DFT results

## indium phosphide (InP)
HSE06, on the structure from r²SCANh results
high-frequency dielectric constant (HSE06): 9.10
experiment: electronic permittivity = 9.61

## langasite-type lanthanum gallogermanate
DFT-r2SCAN results
rigidity modulus: 51 GPa
Young's modulus of elasticity: 136 GPa

## Ba₃Fe₂O₉W [P6₃mc]
r²SCAN+U results
remark: without LO-TO splitting
highest phonon wavenumber at q = 0 (without LO–TO splitting): 805 cm⁻¹

## Be₃Te₄Zn [P-43m]
r²SCAN+rVV10 results
B0: 59 GPa

## ScGaS3 [Cmc21], temperature: 900, carriers: electrons, doping: 19
DFT-r2SCAN results
AMSET electron mobility along the second-best axis at 900 K: 2 cm2/V·s
ratio of POP to total scattering rate for electrons in the pristine crystal at T = 900 K: 98 %
polar optical phonon scattering rate of electrons in the pure crystal at 900 K: 384.3 per ps
AMSET carrier mobility at an n-type doping level of 10¹⁹ cm⁻³ and T = 900 K: 4 cm2/V·s
AMSET n-type conductivity at 900 K for n = 10¹⁹ cm⁻³: 6 S/cm
AMSET power factor at 900 K and optimal electron doping along the most favourable axis: 15.3 μW/(cm K²)

## Al₂O₁₁Te₄ [P2₁/c]
DFT-HSE06 results
ΔHf: -1.60 eV per atom

## CdO₉Sb₄ [P2/c]
DFT-r2SCAN results
r2SCAN Boltzmann-transport lattice thermal conductivity κl along the best-conducting direction at 300 K: 3.70 W/m·K

## MgNa₄Se₆Si₂ [C2]
DFT-HSE06 results
calculated direct band gap: 3.77 eV
bandgap calculated with spin–orbit coupling (SOC): 3.70 eV
experiment: band gap = 2.85 eV (monoclinic), band gap = 2.85 eV (UV-vis-NIR diffuse reflectance)

## strontium yttrium tantalate (Sr₂YTaO₆) [P2₁/c]
r²SCAN+rVV10 results
volume: 14.0 Å3/atom
experiment: volume = 14.04 Å³/atom (293 K, diffraction)

## LaNiSi₂ [Cmcm]
G0W0@r²SCAN results
G0W0 quasiparticle lifetime of electrons 2 eV above the Fermi level: 13.2 fs
G0W0 electron inelastic scattering length at 2 eV: 4.6 nm
G0W0 electron inelastic scattering length at 5 eV: 1.1 nm
G0W0 hole lifetime at 2 eV: 6.3 fs
G0W0 hole inelastic mean free path at 2 eV: 0.91 nm

## GaPdY₂ [P2₁/m]
DFT-r2SCAN results
volume: 23.1 Å3/atom

## Ga₂MgN₄Sn [Pmn2₁], carriers: electrons
PBEsol, with the gap widened to HSE06's results
optical dielectric constant ε∞ with the gap opened to match HSE06: 5.3
static dielectric constant ε0 with a scissor correction to the HSE06 gap: 9.9

## AgAsHgO₄ [Fdd2]
r²SCAN+rVV10 results
B0: 79 GPa

## Al₃V₂ [P4/m], spin-orbit: if heavy
isotropic Eliashberg theory in r²SCAN results
superconducting Tc within the isotropic approximation to Eliashberg theory: 1.0 K

## FeSc₃ [Cmcm]
DFT-r2SCAN results
net magnetic moment μ: 0.00 μB per atom

## Zn3BeS4 [I-42m]
r²SCAN, quasi-harmonic to first order results
mean linear thermal expansion coefficient at 300 K from r2SCAN: 7.3 ppm/K
mean linear CTE (300–1000 K, r2SCAN): 8.5 ppm/K
r2SCAN Grüneisen parameter γ at 300 K: 0.91
thermal pressure coefficient αK_T at 300 K calculated with r²SCAN: 1.78 MPa/K

## Cu₄SSe₅ [Pmmn]
r²SCAN with the coupling to phonons results
linear specific heat coefficient at the r2SCAN level: 27.98 mJ/(mol K²)

## Na6Ge2S7 [C2/c], (11-2) surface
DFT-r2SCAN results
ionization energy: 5.41 eV

## MgSb₄Te₇ [P-3m1]
HSE06+D3 results
calculated direct band gap: 0.36 eV
theoretical density: 6.59 g/cc
energy relative to the most stable decomposition products: 8 meV/atom

## yttrium oxyorthogermanate (Y₂GeO₅) [C2/c]
DFT-HSE06 results
calculated direct band gap: 5.89 eV

## BCaNPd [P4/nmm]
DFT-r2SCAN results
r2SCAN electron-phonon resistivity at 300 K in the lowest-resistivity direction, including any SOC correction: 97.09 uOhm cm

## CoNb3Se6 [P6322]
DFT-r2SCAN results
volume: 20.0 Å3/atom

## GeAsSe [Pnna]
strained cells' levels (r²SCAN, without spin-orbit coupling) results
deformation potential E_def of the valence band: 0.9 eV

## potassium tellurite (K₂TeO₃) [P-3]
r²SCANh results
calculated bandgap: 4.67 eV

## InS₃Sc [I4₁/amd]
r²SCAN, of the electrons alone, at long wavelengths results
birefringence: 0.016
refr. index: 2.510

## Cd3Zr2O7 [Cmc21]
r²SCAN+rVV10 results
ΔHf: -2.51 eV per atom

## LiCaZn [C2/m]
DFT-r2SCAN results
B0: 27 GPa

## spinel zinc gallate [Fd-3m]
DD-RSH-CAM with spin-orbit coupling results
calculated bandgap: 5.91 eV

## HfIrZn [Pnma], (102) surface
DFT-r2SCAN results
surface energy γ: 1.73 J/m2

## MoNi₂Rh [Pmm2]
DFT-r2SCAN results
volume: 12.5 Å3/atom

## silver hexafluorosilicate (Ag₂SiF₆) [C2/m]
DFT-r2SCAN results
theoretical density: 5.08 g/cc
energy relative to the most stable decomposition products: -45 meV/atom
E_coh: 4.18 eV per atom

## Ni₄O₈Sr [R-3m], start: r²SCAN
DFT (r²SCAN) results
band gap of the r2SCAN starting point for G0W0: 0.29 eV